When Mo4IrRhNi2 [P4/mmm] is calculated with PET-OMat-S (machine-learned potential), the elastic tensor component C44 is 149.3 GPa, the polycrystalline Poisson's ratio ν (Hill average) is 0.316, the longitudinal sound speed in the polycrystalline material is 5.794 km s⁻¹, the transverse sound velocity v_t of the polycrystalline aggregate is 3.008 km s⁻¹ and the Debye temperature from elastic constants is 415.7 K.
We ran PET-OMat-S (machine-learned potential) on FeRh2Ga3 [P4/mmm] and found that its elastic tensor component C44 is 76.79 GPa, its polycrystalline Poisson's ratio ν (Hill average) is 0.308, its longitudinal sound speed in the polycrystalline material is 5.360 km s⁻¹, its transverse sound velocity v_t of the polycrystalline aggregate is 2.825 km s⁻¹ and its Debye temperature from elastic constants is 396.8 K.
We ran PET-OMat-S (machine-learned potential) on Ag2CeN2 [P-3m1] and found that its elastic tensor component C44 is 52.03 GPa, its polycrystalline Poisson's ratio ν (Hill average) is 0.315, its longitudinal sound speed in the polycrystalline material is 4.542 km s⁻¹, its transverse sound velocity v_t of the polycrystalline aggregate is 2.361 km s⁻¹ and its Debye temperature from elastic constants is 315.7 K.
When Ga4C2SSe [I-4] (same cell size and shape as Al4C2SSe) is calculated with PET-OMat-S+D3(BJ) (machine-learned potential), the elastic tensor component C44 is 94.53 GPa, the polycrystalline Poisson's ratio ν (Hill average) is 0.271, the longitudinal sound speed in the polycrystalline material is 6.209 km s⁻¹, the transverse sound velocity v_t of the polycrystalline aggregate is 3.483 km s⁻¹ and the Debye temperature from elastic constants is 460.9 K.
When Pb2SnSiP4 [I-4] is calculated with DFT-LDA (remark: doubtful: it relaxed to a cell whose proportions differ from the given one's by over 8%), the elastic tensor component C44 is 16.35 GPa.
When Zr2AuZn3 [R-3m] is calculated with PET-OMat-S (machine-learned potential), the elastic tensor component C44 is 50.22 GPa, the polycrystalline Poisson's ratio ν (Hill average) is 0.311, the longitudinal sound speed in the polycrystalline material is 4.267 km s⁻¹, the transverse sound velocity v_t of the polycrystalline aggregate is 2.235 km s⁻¹ and the Debye temperature from elastic constants is 286.3 K.
We ran PET-OMat-S (machine-learned potential) on Ti3Ru4Zn [R-3m] and found that its elastic tensor component C44 is 77.87 GPa, its polycrystalline Poisson's ratio ν (Hill average) is 0.323, its longitudinal sound speed in the polycrystalline material is 5.825 km s⁻¹, its transverse sound velocity v_t of the polycrystalline aggregate is 2.980 km s⁻¹ and its Debye temperature from elastic constants is 408.9 K.
We ran MACE-MPA-0 (machine-learned potential) on Nb4TaC4 [I4/m] and found that its elastic tensor component C44 is 118.0 GPa, its polycrystalline Poisson's ratio ν (Hill average) is 0.274, its longitudinal sound speed in the polycrystalline material is 7.152 km s⁻¹, its transverse sound velocity v_t of the polycrystalline aggregate is 3.991 km s⁻¹ and its Debye temperature from elastic constants is 571.2 K.
We ran PET-OMat-S (machine-learned potential) on KPtH3 [P63/mmc] (same cell size and shape as KPdH3) and found that its elastic tensor component C44 is 3.05 GPa and its polycrystalline Poisson's ratio ν (Hill average) is 0.310.
When manganese dicyanamide [P42/mnm] is calculated with GGA-PBEsol (remark: not the ground state), the elastic tensor component C44 is 7.02 GPa, the highest spin magnetic moment among all atomic sites is 4.373 μ_B and the polycrystalline Poisson's ratio ν (Hill average) is 0.373. Experiment gives MnC4N6 (Pnnm) an ordered moment of 4.61 μB (for Mn, neutron powder diffraction).
When Pd5SnP [P4/mmm] is calculated with PET-OMAD-S (machine-learned potential), the elastic tensor component C44 is 50.04 GPa, the polycrystalline Poisson's ratio ν (Hill average) is 0.361, the longitudinal sound speed in the polycrystalline material is 4.755 km s⁻¹, the transverse sound velocity v_t of the polycrystalline aggregate is 2.219 km s⁻¹ and the Debye temperature from elastic constants is 300.0 K.
We ran PET-OMat-S (machine-learned potential) on Sc5Fe4Ga [P4/mmm] and found that its elastic tensor component C44 is 37.29 GPa, its polycrystalline Poisson's ratio ν (Hill average) is 0.275, its longitudinal sound speed in the polycrystalline material is 5.046 km s⁻¹, its transverse sound velocity v_t of the polycrystalline aggregate is 2.813 km s⁻¹ and its Debye temperature from elastic constants is 366.7 K.